Computed values

At the PBEsol level, WC-type MoC shows a lowest zone-centre optic mode frequency (negative when imaginary) of 552.1 1/cm. Experimentally, unstrained Ni3S2 (R32) has a volume of 13.50 Å³/atom (diffraction). According to r²SCAN, Ni₃S₂ (space group R32, #155) (+3% equibiaxial strain in (0001)) has an atomic volume of 13.7 A^3/atom.